| crystal | symmetry | case | theory | remark | result | measured |
|---|---|---|---|---|---|---|
| Pb3GeSe4 | I4/mmm, No. 139 | same cell size and shape as Pb3SnSe4 | evGW@r2SCAN | - | calculated energy band gap 0.67 eV | - |
| cobalt silver indium antimonide CoAgInSb | P2/m, No. 10 | - | SevenNet-0 (machine-learned potential) | - | atomic volume 20.4 Å³/atom | - |
| Cd7STe6 | I-4m2 | - | PET-OMat-S (machine-learned potential) | - | polycrystalline shear modulus in the Voigt-Reuss-Hill approximation 14.18 GPa; E_VRH 37.64 GPa; elastic stiffness coefficient c11 59.28 GPa; elastic stiffness coefficient c12 19.27 GPa; elastic stiffness coefficient c13 30.59 GPa; elastic stiffness coefficient c33 47.70 GPa | - |
| copper germanium sulphide | Imm2, No. 44 | (001)-plane biaxial strain: +1% | r2SCAN meta-GGA | - | mean density of states in a window of roughly ±0.2 eV centred on EF 0.070 states/eV per atom | - |
| Sc4Po3Te | Pm-3m, No. 221 | - | PET-MAD-S 1.6 (machine-learned potential) | - | bulk modulus B 58 GPa | - |
| tetragonal scheelite BiVO4 | I41/a | - | HSE06+BSE | - | binding energy of the lowest Q = 0 exciton 0.342 eV; first bright exciton energy EX 3.126 eV; refractive index n at 589 nm with electron-hole interaction 2.713 | BiVO4 (phase not stated): refractive index 2.45 (at 670 nm, mean index) |
| VTi3C2P2 | P-6m2, No. 187 | P-6m2 ordering, 15% unlike pairs | DFT (PBEsol) | - | mean density of states in a window of roughly ±0.4 eV centred on EF 0.447 states/eV per atom; energy per atom referenced to the P3m1 atomic arrangement 4.718 meV/atom | - |
| B5PAs2Sb2 | Imm2, No. 44 | - | PET-OMAD-S (machine-learned potential) | - | Debye temperature ΘD from the average sound velocity 546.4 K | - |
| iron nickel arsenide Fe2Ni9As | P4/mmm, No. 123 | - | MACE-MPA-0 (machine-learned potential) | - | atomic volume 11.3 Å³/atom | - |
| Cu2SrGeSb2 | P-3m1, No. 164 | (0001)-plane biaxial strain: -2% | TM | - | mean density of states in a window of roughly ±0.2 eV centred on EF 0.123 states/eV per atom | - |
| Ni7Ca3SiGe | R-3m, No. 166 | R-3m ordering, 100% unlike pairs | r2SCAN meta-GGA | - | calculated energy band gap 0.00 eV | - |
| ScTiNi | Pnma | - | HSE06 hybrid DFT | - | bulk modulus B 116 GPa | - |
| barium iron zinc nitride Ba2FeZnN | P4/mmm, No. 123 | - | rev-vdW-DF2 | not the ground state; doubtful | mean density of states in a window of roughly ±0.2 eV centred on EF 0.788 states/eV per atom | - |
| Li2BaCrO4 | I-42m | spins 90° spiral | PBEsol+U | - | calculated energy band gap 1.77 eV | - |
| CdAu2SiTe4 | I-42m, No. 121 | - | r2SCAN meta-GGA | without LO-TO splitting | highest-frequency Γ mode without LO–TO splitting 330 cm^-1 | - |
| SnHgSeTe | Amm2, No. 38 | same cell size and shape as PbSnSeTe | SOGGA11 | - | mean density of states in a window of roughly ±0.2 eV centred on EF 0.454 states/eV per atom; avg. Fermi velocity vF 5.290 10⁵ m/s | - |
| rubidium thallium silver telluride RbTlAg2Te2 | P-3m1, No. 164 | P-3m1 ordering, 62% unlike pairs | HSE06 hybrid DFT | - | mass density 6.356 g cm⁻³; mean NN distance 3.073 Å; lattice constant a 9.607 Å; length of lattice vector c 9.948 Å | - |
| Al5C3N | P63mc, No. 186 | - | r2SCAN meta-GGA | - | polycrystalline shear modulus in the Voigt-Reuss-Hill approximation 124.7 GPa; E_VRH 303.1 GPa; elastic stiffness coefficient c11 357.0 GPa; elastic stiffness coefficient c12 120.0 GPa; elastic stiffness coefficient c13 60.74 GPa | - |
| MgSiO3 | Pbca | - | rVV10 | - | calculated energy band gap 4.70 eV | band gap 8.8 eV (enstatite, 300 K, normal-incidence specular reflectance) |
| Zr2GeAs3 | P-4m2, No. 115 | - | r2SCAN meta-GGA | - | atomic volume 19.1 Å³/atom | - |
| stannous sulfide | Amm2, No. 38 | - | rev-vdW-DF2 | - | mean density of states in a window of roughly ±0.2 eV centred on EF 0.052 states/eV per atom | - |
| B2 PdMn | Pm-3m, No. 221 | (001)-plane biaxial strain: +2.4% | PET-OMat-S (machine-learned potential) | not the ground state | strain-induced change in total energy 1.088 meV/atom; average in-plane normal stress (+ tensile, − compressive) 0.982 GPa | - |
| lanthanum magnesium silicide La2Mg5Si3 | P4mm, No. 99 | - | HSE06 hybrid DFT | - | mean density of states in a window of roughly ±0.2 eV centred on EF 0.277 states/eV per atom | - |
| C14H16N2Te6 | P-1, No. 2 | pressure: 4 GPa | HSE06+D3(BJ) | - | calculated min. direct gap 1.099 eV; direction-averaged hole mass mh (harmonic mean) 1.225 m0 | - |
| SrBaKO6At | F-43m, No. 216 | - | DFT (PBEsol) | - | electron band mass 0.50 m0 | - |
| FeCo4Ni8 intermetallic | C2/m, No. 12 | - | DFT (PBEsol) | - | mean density of states in a window of roughly ±0.4 eV centred on EF 1.140 states/eV per atom; spin polarization around the Fermi energy -62.22 %; polycrystalline shear modulus in the Voigt-Reuss-Hill approximation 117.8 GPa; E_VRH 302.3 GPa; largest atomic spin magnetic moment 2.643 μB; Poisson's ratio (Voigt–Reuss–Hill average) 0.283 | - |
| silver selenogallate | Aem2, No. 39 | - | HSE06 hybrid DFT | - | calculated energy band gap 0.44 eV | AgGaSe2 (I-42d): band gap 1.8 eV (powder, optical band gap) |
| Ti3WS4Se4 | R3m, No. 160 | - | DFT (PBEsol) | - | atomic volume 19.4 Å³/atom | - |
| AlIn2AsSb2 | F222, No. 22 | uniaxially strained by +1% along [001] | DFT (PBEsol) | - | calculated energy band gap 0.00 eV | - |
| Ba3SrGe2O6 | P-3m1 | +2% biaxial strain in the (10-10) plane, other dimensions held | DFT (PBEsol) | doubtful | electron band mass 0.74 m0 | - |
| indium aluminum selenide In2AlSe4 | I-4, No. 82 | - | MS-PBEl | - | calculated energy band gap 0.00 eV | - |
| MgAl2GeO6 | R3 | - | HSE06 hybrid DFT | - | calculated energy band gap 6.51 eV | - |